DFT results

At the r2SCAN+rVV10 level, the hexagonal Pb2Sc8N7(0001) surface in P63/mmc shows a surface energy of 0.28 J/m². According to r2SCAN, Dy2O3 in Ia-3 has a bulk modulus of 156 GPa. When it is measured, the bulk modulus is 150.6 GPa (polycrystal, sonic resonance). According to r2SCAN, the orthorhombic Fe5Co6Si(001) surface in Immm has a surface energy of 2.43 J/m². According to r2SCAN+rVV10, orthorhombic BaLuGaO4 in Pnma has a formation energy of -3.02 eV per atom. According to r2SCAN+rVV10, trigonal Y4Th2Zr3O14Cl2F2 in P-3m1 has a density of 6.22 g/cm³ and a cohesive energy of 7.27 eV/atom. At the r2SCAN+U+rVV10 level, rhombohedral CsNi2SiO3(AsO4) in R-3 shows a density of 5.02 g/cm³ and an energy above competing phases of 73 meV/atom. According to r2SCAN+rVV10, orthorhombic ordered Cs0.5Na0.5F in Pnma has a formation energy of -2.91 eV per atom. At the r2SCAN level, the (141) surface of Nb3Rh2B4 in Immm shows a work function of 4.53 eV. According to r2SCAN, the orthorhombic Sc3Ti2Ge3(021) surface in Cmcm has a surface energy of 1.43 J/m². According to the study of a defect (r2SCAN+rVV10, against HSE06's band edges), hydrogen at an interstitial site (H_i) in 2H-WSeS has a defect's formation energy in mid-gap, under the growth that favours it of 1.97 eV. At the HSE06+D3 level, hexagonal AlTe in P-6m2 shows a formation energy of -0.39 eV per atom. At the r2SCAN level, Ta3SbSe6 in P6322 shows a net magnetic moment of 0.00 μB per atom. At the r2SCAN+U level, MgNiSiO4 in Imma shows a density of 4.45 g/cm³ and an energy above competing phases of 30 meV/atom. According to r2SCAN+rVV10, the monoclinic AgMg3Pd(PO4)3(11-2) surface in C2/c (remark: perhaps lowered by a distortion) has a surface energy of 0.96 J/m². At the HSE06 level, orthorhombic SiC in Pnma shows a calculated least direct gap of 3.35 eV and a density of 3.19 g/cm³. As measured, SiC (3C, F-43m) has a smallest direct gap of 6.0 eV (298 K). As measured, SiC (4H, P63mc) has a density of 3.21 g/cm³. At the r2SCAN level, the (0001) surface of Li3Ga3N4 in R3m (remark: may be polar) shows a surface energy of 0.84 J/m². According to HSE06, rhombohedral SrIrF6 in R-3 has a calculated band gap of 2.08 eV. According to r2SCAN+rVV10, NH4Rb4Mn2Cl9 in I-4m2 has a mean electron effective mass of 12.29 electron masses. According to r2SCAN+rVV10, K2NiC2 in P-3m1 has a shear modulus of 18 GPa and a Young's modulus of 48 GPa. According to r2SCAN+U, rhombohedral TlCu31O48 in R3 has a bulk modulus of 198 GPa. At the r2SCAN+D4 level, U4V2O13(SeO4)4 in P-1 shows a net magnetic moment of 0.00 μB per atom. At the revTPSS level, cubic Co3Si in Fm-3m shows a net magnetic moment of 0.91 μB per atom. At the r2SCAN level, Heusler Ru2NbAl shows a bulk modulus of 249 GPa. At the rev-vdW-DF2 level, LaSb2Se in Cmcm shows a net magnetic moment of 0.00 μB per atom.